Computed values

- L12 TiIr3 in #221: DFT-PBEsol cell volume per atom 14 Å^3/atom [lab value: volume = 14.21 Å³/atom (diffraction)]
- La2Y2Mg2AlGa in Pma2, 2 + 2 superlattice: DFT-PBEsol cell volume per atom 26 Å^3/atom
- MgCdY6Al4 in #123, superlattice, 2/2 stacking: DFT-r2SCAN cell volume per atom 24 Å^3/atom
- ZrTiMo2Mg2C2 in #156, superlattice, 1/1 stacking: DFT-PBEsol cell volume per atom 15 Å^3/atom
- Ta2Pd in P4/nmm: DFT-r2SCAN cell volume per atom 17 Å^3/atom
- Zn2VSe4 in #82: optB88-vdW cell volume per atom 24 Å^3/atom
- CuNiZn2Ge in #10, superlattice, 1/1 stacking: DFT-PBEsol cell volume per atom 14 Å^3/atom
- Hf2OsAl3 in P63/mmc: DFT-PBEsol cell volume per atom 16 Å^3/atom
- In2AlGaSe6 in #160, superlattice, 2/2 stacking: r2SCAN+D3(BJ) cell volume per atom 25 Å^3/atom
- L10 NiFe in P4/mmm: PET-OMat-S (machine-learned potential) cell volume per atom 11 Å^3/atom [lab value: volume = 11.49 Å³/atom (diffraction)]
- CdHgO2 in #14, superlattice, 2/2 stacking: rev-vdW-DF2 cell volume per atom 15 Å^3/atom [lab value: CdHgO2 (C2/m): volume = 15.04 Å³/atom (diffraction)]
- Ca4Cu3Ag3Ga2 in R-3m, 2 + 2 superlattice: DFT-PBEsol cell volume per atom 19 Å^3/atom
- Lu2SbAs in #166: DFT-r2SCAN cell volume per atom 25 Å^3/atom
- Fe2Pt2NiAuCu2 in P-4m2, 1 + 1 superlattice: EAM (force field) cell volume per atom 13 Å^3/atom
- CuAu-ordered AlGaN2 in #115, superlattice, 1/1 stacking: DFT (LDA) cell volume per atom 11 Å^3/atom
- post-perovskite MgGeO3: MACE-MPA-0+D3(BJ) (machine-learned potential) cell volume per atom 9 Å^3/atom [lab value: MgGeO3 (C2/c): volume = 10.88 Å³/atom (293 K, diffraction)]
- Er2Ir3Ga in #166: DFT-PBEsol cell volume per atom 17 Å^3/atom
- CoFeAl4 in #123: PET-OMat-S (machine-learned potential) cell volume per atom 13 Å^3/atom
- AgPN2 in #122: PET-OMat-S+D3(BJ) (machine-learned potential) cell volume per atom 11 Å^3/atom
- Sc2Cu4Al3Ga3 in #191, superlattice, 2/2 stacking: DFT-PBEsol cell volume per atom 15 Å^3/atom
- Pd2TeSeS2 in P21, 2 + 2 superlattice: DFT-PBEsol cell volume per atom 22 Å^3/atom
- RbKAgP in #40: DFT-HSE06 cell volume per atom 30 Å^3/atom
- SrCaGe2O6 in #51, superlattice, 2/2 stacking: DFT-PBEsol cell volume per atom 11 Å^3/atom
- Al4Se3STe2 in #8: DFT-HSE06 cell volume per atom 28 Å^3/atom
- Nb2C in #164: DFT-PBEsol cell volume per atom 14 Å^3/atom
- PtNiGe in #129: DFT-r2SCAN cell volume per atom 14 Å^3/atom
- Nb5RuSi2 in #115: DFT-PBEsol cell volume per atom 16 Å^3/atom
- CaIrPtSiGe in #11, superlattice, 2/2 stacking: DFT-PBEsol cell volume per atom 17 Å^3/atom
- Hf2Ti2Fe3Ir in #99, superlattice, 2/2 stacking: DFT (LDA) (remark: doubtful) cell volume per atom 14 Å^3/atom
- La2AuZnGe2 in #187: PET-MAD-S 1.6 (machine-learned potential) cell volume per atom 24 Å^3/atom
- zinc-blende CdSe: SCAN cell volume per atom 29 Å^3/atom [lab value: CdSe (P63mc): volume = 28.05 Å³/atom (diffraction)]
- LaYIr2Zn in #47, superlattice, 1/1 stacking: DFT-PBEsol cell volume per atom 20 Å^3/atom